Computed values

1. GeSiO4 in P-421m, (100) surface, 6.5 Å film: DFT (PBE) ionization energy 8.44 eV
2. Bi1 Ge2 Sb1 Te5(010) in Cm, 12.3 Å thick film: DFT (PBEsol) ionization energy 4.51 eV
3. As1 Ga1 In2 P2(11-20) in P3m1, 6.2 Å thick film: DFT-LDA ionization energy 5.30 eV
4. portlandite (CaH2O2), ultrathin sheet, 1 layer thick: PBE+D3(BJ) ionization energy 4.91 eV
5. paratellurite (tellurium(IV) oxide), (101)-oriented surface, 8.1 Å thick film: r2SCAN+D4 ionization energy 6.28 eV
6. Pt2 S3 Te1, ultrathin sheet: DFT-LDA (remark: doubtful) ionization energy 5.37 eV
7. byströmite (magnesium antimonate), (100)-oriented surface, 4.7 Å thick film: r2SCAN meta-GGA ionization energy 8.41 eV
8. zinc-blende ZnSe in F-43m, (110) surface, 17.9 Å film: rev-vdW-DF2 ionization energy 5.79 eV; vs lab value: ionisation energy = 6.82 eV ((110) face)
9. GaAlN2 in P3m1, (11-20) surface, 9.4 Å film: DFT-LDA ionization energy 6.06 eV
10. Al4 As1 Sb3(11-20) in R3m, 4.3 Å thick film: HSE06 hybrid DFT ionization energy 5.75 eV
11. Ga1 In1 Te2, ultrathin sheet: DFT (PBEsol) (remark: doubtful) ionization energy 5.28 eV
12. Ge1 Pt2 Si1 Zr2(11-20) in R3m, 8.7 Å thick film: DFT (PBE) ionization energy 3.90 eV
13. 4H-carborundum(10-10), 8.0 Å film with H-terminated surfaces: HSE06@PBE ionization energy 5.64 eV
14. Cd1 Ge1 Te4 Tl2(100) in I-42m, 12.5 Å thick film: r2SCAN meta-GGA ionization energy 5.54 eV
15. Al3 As1 P2(100) in I-4m2, 5.9 Å thick film: HSE06@PBE ionization energy 5.92 eV
16. B1 magnesium monoxide(110), 18.0 Å thick film: HSEsol ionization energy 5.83 eV; vs lab value: MgO (Fm-3m): ionisation energy = 9.1 eV (UPS)
17. SrCaH4 in Pmn21, (100) surface, 7.5 Å film: DFT (PBE) ionization energy 4.34 eV
18. Ga1 In1 S3(11-20) in R3c, 9.5 Å thick film: HSE06@PBE ionization energy 7.17 eV
19. Pb1 Se2 Zn1 in R3m, ultrathin sheet, layer count 4: PBE+D3(BJ) (remark: doubtful) ionization energy 5.48 eV
20. Mg1 O2 Zn1(100) in Pmn21, 8.2 Å thick film: DFT (PBEsol) ionization energy 5.75 eV
21. H1 Si3, ultrathin sheet: r2SCAN meta-GGA ionization energy 4.96 eV
22. LiCl in P63mc, (10-10) surface, 10.2 Å film: DFT (PBE) ionization energy 7.49 eV
23. rock-salt calcium monotelluride(110), 8.9 Å thick film: HSE06 hybrid DFT ionization energy 4.86 eV
24. Cd3 S2 Se1(11-20) in P3m1, 8.5 Å thick film: DFT-LDA ionization energy 6.03 eV